First-principles data

Calculations on W7Ag (C2/m, No. 12) with DFT (PBEsol) yield a Debye temperature derived from elastic moduli of 337.8 K.

With DFT (r2SCAN), we obtain for Ba6SeSTe4 (C2/m, No. 12) a mean atomic volume of 40.8 A^3/atom.

With DFT (r2SCAN), we obtain for TiPdCuIn (F-43m, No. 216) a mean atomic volume of 15.7 A^3/atom.

With hybrid DFT (HSE06), we obtain for LiYPtSn (F-43m) a computed lowest direct bandgap of 1.636 eV.

Calculations on Cs3RbAg2Bi2 (Pm, No. 6) with PET-OMat-S+D3(BJ) (machine-learned potential) yield a G_VRH of 6.12 GPa, a Young's modulus (Voigt–Reuss–Hill average) of 15.78 GPa, a Hill-averaged Poisson ratio of 0.290, a v_L (polycrystal) of 1.935 km s⁻¹, a transverse elastic wave velocity in the polycrystal of 1.052 km s⁻¹ and a Debye temperature derived from elastic moduli of 100.5 K.

Calculations on Hf3IrAl3Si2 (P-62m, No. 189) with DFT (PBEsol) yield a mean atomic volume of 16.3 A^3/atom.

Calculations on Y2VIr3 (R-3m, No. 166) with rVV10 (remark: doubtful: it includes the strain energy of another functional's geometry) yield a heat of formation of -0.81 eV per atom.

Calculations on Hf2Ti2Ru (R-3m, No. 166) with WC yield a lowest zone-center optical phonon frequency (negative if imaginary) of 120.3 cm-1.

With hybrid DFT (HSE06), we obtain for BaPdAgCd (R3m) (remark: without LO-TO splitting) a top zone-centre optical mode of 150 cm-1.

Calculations on K2PtS2 (Immm, No. 71) with DFT (PBEsol) yield a static dielectric constant ε_0 of 9.3.

Calculations on K2H6SiO6 (R-3, No. 148) with MACE-MPA-0 (machine-learned potential) yield a lowest zone-center optical phonon frequency (negative if imaginary) of 91.35 cm-1.

Calculations on α-Sn (Fd-3m) with DFT (PBEsol) yield a mean atomic volume of 35.0 A^3/atom. As measured, it has a volume of 34.19 Å³/atom (diffraction).

With MACE-MPA-0 (machine-learned potential), we obtain for Ge3Si11 (R3m, No. 160) a heat of formation of 0.01 eV per atom.

Calculations on D019 Fe3Ga (uniaxial strain ∥ [0001]: -0.8%) with DFT (PBEsol) yield a lattice constant a of 5.102 Å, a c-axis lattice parameter of 4.079 Å, a calculated density of 8.570 g cm⁻³, an average nearest-neighbor distance ⟨d_NN⟩ of 2.472 Å, a shortest Fe–neighbor distance in the first coordination shell of 2.445 Å and a distance from iron to the furthest atom in its first coordination sphere of 2.656 Å.

With r²SCAN+D3(BJ), we obtain for ZrSnPtS6 (P3m1, No. 156) a heat of formation of -0.99 eV per atom.

With DFT (PBEsol), we obtain for MnOsAl (P4/nmm, No. 129) a bulk elastic modulus of 253 GPa.

Calculations on ScInN2 (I4_1/amd, No. 141) with vdW-DF-cx (remark: doubtful: it includes the strain energy of another functional's geometry) yield a heat of formation of -1.15 eV per atom.

Calculations on K2AuBrCl3 (Amm2) with DFT (r2SCAN) yield an average distance between each Cl atom and its closest neighbour of 2.445 Å.

With DFT (r2SCAN), we obtain for La2PtAuZn4 (Amm2, No. 38) a λ of 0.588 and an electron mean free path at 300 K of 3.777 nm.

Calculations on Cu3O (P-31m, No. 162) (under 6 GPa pressure) with HISS yield a lowest zone-center optical phonon frequency (negative if imaginary) of 110.8 cm-1.

Calculations on NICl (P-1, No. 2) with HSE06+D3(BJ) yield a highest Gamma-point phonon wavenumber of the calculated cell of 2462 cm-1.

Calculations on Al4NP3 (Amm2) with r²SCAN0 yield a computed lowest direct bandgap of 1.398 eV.

Calculations on TiAg2In (P2/m, No. 10) (lattice fixed to that of ZrAg2In) with BEEF-vdW yield a computed bandgap energy of 0.00 eV.

With DFT-LDA, we obtain for InNi2Sn (P4/mmm, No. 123) a mean atomic volume of 14.7 A^3/atom.